{"compound": "GeSi", "space_group": "No. 225", "method": "GFN1-xTB (tight binding)", "remark": "without LO-TO splitting", "highest phonon wavenumber at q = 0 (without LO–TO splitting) [cm^-1]": 167, "experiment": "Si0.5Ge0.5 (diamond-type random alloy, Fd-3m): highest zone-centre phonon 490 cm⁻¹ (film, 300 K, Raman scattering)"}
{"compound": "tantalum nickel sulfide (Ta2NiS5)", "space_group": "No. 63", "system": "(010) in-plane biaxial strain of +1%, no out-of-plane cell relaxation", "method": "PBE+D3(BJ)", "remark": "without LO-TO splitting", "highest phonon wavenumber at q = 0 (without LO–TO splitting) [cm^-1]": 393, "experiment": "Ta2NiS5 (Cmcm): highest zone-centre phonon 393 cm⁻¹ (the highest Raman-active mode, by Raman scattering, on a single crystal)"}
{"compound": "B2 cobalt aluminide", "space_group": "No. 221", "system": "cell parameters taken from CoGa", "method": "MACE-MPA-0 (machine-learned potential)", "remark": "without LO-TO splitting", "highest phonon wavenumber at q = 0 (without LO–TO splitting) [cm^-1]": 263}
{"compound": "bismuth telluride (Bi2Te3)", "system": "two-dimensional (2D) nanosheet", "method": "GGA-PBE", "remark": "without LO-TO splitting", "highest phonon wavenumber at q = 0 (without LO–TO splitting) [cm^-1]": 142}
{"compound": "KRbS3", "space_group": "No. 36", "system": "uniaxial strain ∥ [001]: +3%", "method": "GGA-PBEsol", "remark": "without LO-TO splitting", "highest phonon wavenumber at q = 0 (without LO–TO splitting) [cm^-1]": 458}
{"compound": "Al2AsP", "space_group": "No. 156", "method": "MACE-MPA-0 (machine-learned potential)", "remark": "without LO-TO splitting", "highest phonon wavenumber at q = 0 (without LO–TO splitting) [cm^-1]": 381}
{"compound": "FeMnTi2", "space_group": "No. 123", "system": "(001) in-plane biaxial strain of +2.25%, no out-of-plane cell relaxation", "method": "GGA-PBE", "remark": "without LO-TO splitting", "highest phonon wavenumber at q = 0 (without LO–TO splitting) [cm^-1]": 330}
{"compound": "Al3As4BiGa2", "space_group": "No. 160", "method": "GFN1-xTB (tight binding)", "remark": "without LO-TO splitting", "highest phonon wavenumber at q = 0 (without LO–TO splitting) [cm^-1]": 318}
{"compound": "GaIn2P3", "space_group": "No. 119", "system": "(001) in-plane biaxial strain of -2%", "method": "GGA-PBEsol", "remark": "without LO-TO splitting", "highest phonon wavenumber at q = 0 (without LO–TO splitting) [cm^-1]": 353}
{"compound": "GeSiTiZr", "space_group": "No. 25", "method": "PET-OMat-S (machine-learned potential)", "remark": "without LO-TO splitting", "highest phonon wavenumber at q = 0 (without LO–TO splitting) [cm^-1]": 361}
{"compound": "Ge3Si", "space_group": "No. 115", "system": "(001) in-plane biaxial strain of +3.6%, no out-of-plane cell relaxation", "method": "GGA-PBE", "remark": "without LO-TO splitting", "highest phonon wavenumber at q = 0 (without LO–TO splitting) [cm^-1]": 353}
{"compound": "lanthanum yttrium oxide (LaYO3)", "space_group": "No. 156", "system": "(0001) in-plane biaxial strain of +3%", "method": "GGA-PBEsol", "remark": "without LO-TO splitting", "highest phonon wavenumber at q = 0 (without LO–TO splitting) [cm^-1]": 494}
{"compound": "CuAu-ordered GaInSb2", "space_group": "No. 115", "system": "[100], [001] shear strain component = +1.8%", "method": "r²SCAN", "remark": "without LO-TO splitting", "highest phonon wavenumber at q = 0 (without LO–TO splitting) [cm^-1]": 202}
{"compound": "GaGeHSr", "space_group": "No. 156", "system": "(10-10) in-plane biaxial strain of +1%", "method": "GGA-PBEsol", "remark": "without LO-TO splitting", "highest phonon wavenumber at q = 0 (without LO–TO splitting) [cm^-1]": 1084}
{"compound": "C2VW", "space_group": "No. 25", "method": "MACE-MPA-0 (machine-learned potential)", "remark": "without LO-TO splitting", "highest phonon wavenumber at q = 0 (without LO–TO splitting) [cm^-1]": 606}
{"compound": "As4In5P", "space_group": "No. 82", "system": "(001) in-plane biaxial strain of -2%", "method": "GFN1-xTB (tight binding)", "remark": "without LO-TO splitting", "highest phonon wavenumber at q = 0 (without LO–TO splitting) [cm^-1]": 337}
{"compound": "B2NP", "space_group": "No. 156", "system": "uniaxial strain ∥ [1-100]: -1%", "method": "GGA-PBEsol", "remark": "without LO-TO splitting", "highest phonon wavenumber at q = 0 (without LO–TO splitting) [cm^-1]": 958}
{"compound": "NiRu2Si6", "space_group": "No. 139", "method": "PET-OMat-S (machine-learned potential)", "remark": "without LO-TO splitting", "highest phonon wavenumber at q = 0 (without LO–TO splitting) [cm^-1]": 335}
{"compound": "wurtzite gallium nitride", "system": "[1-100] axis strained by +2%, remaining dimensions unchanged", "method": "GGA-PBEsol", "remark": "without LO-TO splitting", "highest phonon wavenumber at q = 0 (without LO–TO splitting) [cm^-1]": 663, "experiment": "unstrained GaN (P63mc): highest zone-centre phonon 692 cm⁻¹ (300 K, inelastic x-ray scattering)"}
{"compound": "Ni4GeSi3", "space_group": "P21", "method": "MACE-MPA-0 (machine-learned potential)", "remark": "without LO-TO splitting", "highest phonon wavenumber at q = 0 (without LO–TO splitting) [cm^-1]": 366}
{"compound": "aluminum nitride (AlN)", "system": "two-dimensional (2D) nanosheet, in-plane ε_xx = ε_yy = +0.8%", "method": "GGA-PBE", "remark": "without LO-TO splitting", "highest phonon wavenumber at q = 0 (without LO–TO splitting) [cm^-1]": 826}
{"compound": "LaO6ScY2", "space_group": "No. 146", "method": "SevenNet-0+D3(BJ) (machine-learned potential)", "remark": "without LO-TO splitting", "highest phonon wavenumber at q = 0 (without LO–TO splitting) [cm^-1]": 582}
{"compound": "Ge7Sn", "space_group": "P3m1", "method": "PET-OMat-S (machine-learned potential)", "remark": "without LO-TO splitting", "highest phonon wavenumber at q = 0 (without LO–TO splitting) [cm^-1]": 266, "experiment": "Ge0.875Sn0.125 (alloy, diamond cubic, biaxially strained, Fd-3m): highest zone-centre phonon 295 cm⁻¹ (film, 125 K, Raman spectroscopy)"}
{"compound": "copper(II) selenide (CuSe)", "space_group": "No. 129", "system": "uniaxial strain ∥ [100]: -2.25%", "method": "PBE+D3(BJ)", "remark": "without LO-TO splitting", "highest phonon wavenumber at q = 0 (without LO–TO splitting) [cm^-1]": 242, "experiment": "unstrained CuSe (hexagonal CuSe, P63/mmc): highest zone-centre phonon 262 cm⁻¹ (powder, micro-Raman spectroscopy)"}